DFT (LDA) predicts that BeBrCl (Pbam, no. 55) (uniaxial strain ε = -2% along [001]) has a hole mass (harmonic mean over directions) of 2.337 m_e.
DFT-PBE gives Cs2Al2SO3 (R-3m, no. 166) ((0001)-plane biaxial strain: -0.75%) a volume of 20.7 Å³ per atom.
EAM (force field) predicts that B2 W0.5Mo0.5 has an energy relative to the Cmmm structure of 14.64 meV/atom.
DFT-PBEsol gives CoNiAu2Sn4 (C2/m, no. 12) ((001)-plane biaxial strain: -1.5%) a calculated band gap of 0.00 eV.
LDA (VWN) predicts that CuSnO2 (I4mm) (remark: doubtful) has a net moment of 0.00 μB per atom.
DFT (LDA) predicts that AlNbN2Br2 (Pm, no. 6) ((100)-plane biaxial strain: +1%) has a calculated band gap of 1.01 eV.
DFT-PBEsol predicts that MnCoNi (I4mm, no. 107) (remark: doubtful) has a density of states within about 0.2 eV of the Fermi level of 1.412 states/eV per atom and a mean Fermi velocity of 2.466 10⁵ m/s.
PBE+D3(BJ) predicts that InS (C2/m, no. 12) ((001)-plane biaxial strain: -0.5%) has a longest distance from In to its first shell of neighbours of 2.769 Å and a strain normal to the (001) plane of 1.132 %.
DFT-PBEsol gives BaSrTiZrO6 (F-43m, no. 216) (-2.4% (001) biaxial strain, out-of-plane dimension fixed) a mean distance to the nearest neighbour of 2.112 Å, a shortest distance from Sr to its first shell of neighbours of 2.792 Å and a longest distance from Sr to its first shell of neighbours of 2.827 Å.
EAM (force field) gives Co2PtNi2 (R3m, no. 160) a lowest optical phonon at the zone centre (negative if imaginary) of 57.21 cm⁻¹.
DFT-PBEsol predicts that CsCuCl3 (P6_3/mmc, no. 194) has a volume of 25.1 Å³ per atom. Experimentally, CsCuCl3 (P6122) has a volume of 26.94 Å³/atom (diffraction).
DFT-PBEsol gives LaPd2Ge3 (P6/mmm, no. 191) a bulk modulus of 111 GPa.
DFT-PBE gives MnFe4B2Si (I4/mcm) a net moment of 1.05 μB per atom. When MnFe4B2Si (alloy, tetragonal Cr5B3 type, I4/mcm) is measured, the saturation moment per atom is 1.065 μB (5 K, SQUID magnetometry).
DFT-PBE predicts that Pt3NiAl4 (R3) has a volume of 14.4 Å³ per atom.
PBE+D3(BJ) gives BiSb3SeTe5 (R3m, no. 160) (remark: doubtful: the gap is so narrow that the bands may be crossed or inverted) a calculated band gap of 0.12 eV.
DFT-PBEsol gives L10 VIr (P4/mmm) (+1.5% biaxial strain in the (001) plane) a lattice constant a of 2.762 Å, a lattice constant c of 3.593 Å, a density of 14.74 g/cm³, a mean distance to the nearest neighbour of 2.653 Å, a shortest distance from V to its first shell of neighbours of 2.653 Å and a longest distance from V to its first shell of neighbours of 2.762 Å. In experiments on unstrained VIr (P4/mmm), a = 2.748, c = 3.651 Å (diffraction).